{"formula": "Zr4As3O", "sg": "Cmmm", "xc": "DFT (r2SCAN)", "density of states N(E) averaged over approximately EF ± 0.2 eV [states/eV per atom]": 0.468}
{"formula": "MgScZn", "sg": "P4/nmm", "xc": "hybrid DFT (HSE06)", "density of states N(E) averaged over approximately EF ± 0.2 eV [states/eV per atom]": 0.550}
{"formula": "cubic perovskite CdTiO3", "sg": "Pm-3m", "xc": "DFT (LDA)", "density of states N(E) averaged over approximately EF ± 0.2 eV [states/eV per atom]": 0.135}
{"formula": "TaAl6", "sg": "C2/m", "xc": "DFT (r2SCAN)", "density of states N(E) averaged over approximately EF ± 0.2 eV [states/eV per atom]": 0.442, "G_VRH [GPa]": 48.10, "isotropic Young's modulus in the Voigt–Reuss–Hill (VRH) scheme [GPa]": 125.8, "Hill-averaged Poisson ratio": 0.307, "aggregate compressional wave velocity VP [km s⁻¹]": 5.885, "polycrystalline shear wave velocity [km s⁻¹]": 3.103}
{"formula": "Co3Cu", "sg": "P-6m2", "case": "(0001) biaxial strain, ε∥ = +1.6%, ε⊥ = 0", "xc": "DFT-PBEsol", "density of states N(E) averaged over approximately EF ± 0.2 eV [states/eV per atom]": 1.012, "average band velocity magnitude at EF [10⁵ m/s]": 2.701, "spin polarization near the Fermi level [%]": -65.89, "largest local magnetic moment (spin contribution) [Bohr magnetons]": 1.589, "E_strain [meV per atom]": 8.579, "half-trace of the in-plane stress tensor (compression negative) [GPa]": 7.892}
{"formula": "BaGe2", "sg": "P-3m1", "case": "lattice parameters set to BaSi2 values", "xc": "PBEsol+D3(BJ)", "density of states N(E) averaged over approximately EF ± 0.2 eV [states/eV per atom]": 0.185, "average band velocity magnitude at EF [10⁵ m/s]": 5.501}
{"formula": "Mn3N2", "sg": "I4/mmm", "case": "(001) biaxial strain, ε∥ = +2%, ε⊥ = 0", "xc": "DFT-PBEsol", "remark": "not the ground state; doubtful: a control may not isolate what it is meant to, or may not be quite as described", "density of states N(E) averaged over approximately EF ± 0.2 eV [states/eV per atom]": 0.834, "spin polarization near the Fermi level [%]": -19.41, "largest local magnetic moment (spin contribution) [Bohr magnetons]": 2.693, "magnetocrystalline anisotropy K per atom (K > 0 for an easy axis) [meV per atom]": -0.241, "Ku [MJ/m³]": -4.006, "atomic orbital magnetic moment (most magnetic element) [Bohr magnetons]": -0.005, "observed": "unstrained Mn3N2 (I4/mmm): ordered moment = 3.4 μB (for Mn, 11 K, neutron powder diffraction)"}
{"formula": "3R-TaSe2", "case": "at a pressure of 2 GPa", "xc": "rev-vdW-DF2", "density of states N(E) averaged over approximately EF ± 0.2 eV [states/eV per atom]": 0.803, "average band velocity magnitude at EF [10⁵ m/s]": 2.712}
{"formula": "Ta3PdAu2", "sg": "P4/mmm", "xc": "DFT-PBEsol", "density of states N(E) averaged over approximately EF ± 0.2 eV [states/eV per atom]": 0.666, "G_VRH [GPa]": 84.87, "isotropic Young's modulus in the Voigt–Reuss–Hill (VRH) scheme [GPa]": 225.6, "single-crystal elastic constant C11 [GPa]": 354.5, "single-crystal elastic constant C12 [GPa]": 116.0, "single-crystal elastic constant C13 [GPa]": 178.8}
{"formula": "TiBi2Sb", "sg": "Cmc2_1", "xc": "AM05", "density of states N(E) averaged over approximately EF ± 0.2 eV [states/eV per atom]": 0.591}
{"formula": "Mg2Fe3Ga", "sg": "R-3m", "xc": "DFT-PBEsol", "density of states N(E) averaged over approximately EF ± 0.2 eV [states/eV per atom]": 0.909, "spin polarization near the Fermi level [%]": -42.57, "largest local magnetic moment (spin contribution) [Bohr magnetons]": 2.054, "magnetocrystalline anisotropy K per atom (K > 0 for an easy axis) [meV per atom]": -0.174, "Ku [MJ/m³]": -1.986, "atomic orbital magnetic moment (most magnetic element) [Bohr magnetons]": 0.048}
{"formula": "Ti2Si2WC5", "sg": "P3m1", "xc": "DFT (r2SCAN)", "density of states N(E) averaged over approximately EF ± 0.2 eV [states/eV per atom]": 0.350}
{"formula": "NaCdSi", "sg": "P4/nmm", "case": "lattice parameters set to NaAlSi values", "xc": "DFT (LDA)", "density of states N(E) averaged over approximately EF ± 0.2 eV [states/eV per atom]": 0.298}
{"formula": "Y3CoTe", "sg": "P2_1/m", "xc": "r²SCAN+rVV10", "density of states N(E) averaged over approximately EF ± 0.2 eV [states/eV per atom]": 0.634}
{"formula": "Co3N", "sg": "P6322", "case": "-0.5% biaxial strain in the (11-20) plane", "xc": "DFT (r2SCAN)", "density of states N(E) averaged over approximately EF ± 0.2 eV [states/eV per atom]": 0.927, "spin polarization near the Fermi level [%]": -67.27, "largest local magnetic moment (spin contribution) [Bohr magnetons]": 1.308}
{"formula": "AuCu3-type UIr3", "xc": "TM", "density of states N(E) averaged over approximately EF ± 0.2 eV [states/eV per atom]": 0.947, "average band velocity magnitude at EF [10⁵ m/s]": 2.617}